Crystal  Space group  Theory  Remark  Formation energy from the elements [eV/atom]  measured
TiCu  P-6m2, No. 187  vdW-DF-cx  -  0.1  TiCu (P4/nmm): formation enthalpy -22.2 kJ/mol (powder, calorimetry)
Ir2PtNiSi4  Pm  vdW-DF-C09  -  -0.6  -
CuGaS2  Amm2  LDA  doubtful: it includes the strain energy of another functional's geometry  -0.6  -
hexagonal YAlO3  P63/mmc  optB88-vdW  -  -3.6  YAlO3 (perovskite, Pnma): formation enthalpy -1813.4 kJ/mol (298 K)
AgNi4In  P-6m2, No. 187  MACE-MPA-0 (machine-learned potential)  -  0.2  -
GeSc2Se2Te2  R-3m  SevenNet-l3i5 (machine-learned potential)  -  -0.6  -
delta3-molybdenum mononitride  -  SevenNet-0 (machine-learned potential)  -  -0.5  MoN (phase not stated): formation enthalpy -0.369 eV/atom
YAlGe  Cmcm  SCAN  doubtful: it includes the strain energy of another functional's geometry  -0.7  -
Hf3Cu4As2  P-62m, No. 189  PET-OMAD-S (machine-learned potential)  -  -0.5  -
BiAlO3  R3m, No. 160  MACE-MPA-0+D3(BJ) (machine-learned potential)  -  -1.9  -
SnZn2S3  I4/mmm  PET-MAD-S 1.6 (machine-learned potential)  -  -0.5  -
Hf2ZrGeO8  Pmm2, No. 25  SevenNet-l3i5 (machine-learned potential)  -  -2.9  -
MgSnP2  Ima2, No. 46  PBEsol  -  0.0  -
RbLiBi2O4  C2, No. 5  SevenNet-0+D3(BJ) (machine-learned potential)  -  -1.4  -
NbAg5Sn2  Pmm2  PBEsol  -  0.1  -
W4Nb  R-3m, No. 166  PET-OMAD-S (machine-learned potential)  -  0.0  -
MoSi3C4  P3m1, No. 156  PET-OMat-S (machine-learned potential)  -  0.0  -
CaMgCo2Al8  Cmmm, No. 65  MACE-MPA-0 (machine-learned potential)  -  -0.3  -
TmEuCo12As7  P-6  PBE+U  -  -0.4  -
ZrNbWC3  P3m1  r2SCAN  -  -0.6  -
MgIn2SiO6  I4/m  PBEsol  doubtful: it includes the strain energy of another functional's geometry  -2.1  -
InGa3Al2N6  P3m1  PBEsol  doubtful: it includes the strain energy of another functional's geometry  -0.7  -
CsLuTi2O6  P4/mmm, No. 123  PBE  -  -2.8  -
La4Ga2N5  C2/m, No. 12  r2SCAN+D4  doubtful: it includes the strain energy of another functional's geometry  -1.2  -
BC2O  P222_1, No. 17  PBE  -  0.0  -
tin monotelluride (SnTe)  R-3m, No. 166  MACE-MPA-0 (machine-learned potential)  doubtful: it includes the strain energy of another functional's geometry  -0.3  SnTe (Fm-3m): formation enthalpy -59.4 kJ/mol
HfWO4  Pc, No. 7  PBE  -  -2.5  -
Sr2GaSbO6  I4/m, No. 87  PBEsol  -  -2.4  -
CdSnO2  P4mm, No. 99  vdW-DF-cx  doubtful: it relaxed to a cell whose proportions differ from the given one's by over 8%  -1.2  -
La2Ti2O5Se  P4/mmm, No. 123  SevenNet-l3i5 (machine-learned potential)  -  -2.8  -
AuCoIn2Sn6  C2, No. 5  PBEsol  -  -0.1  -
TiMo3N4  P-6m2  revPBE  doubtful: it includes the strain energy of another functional's geometry  -0.5  -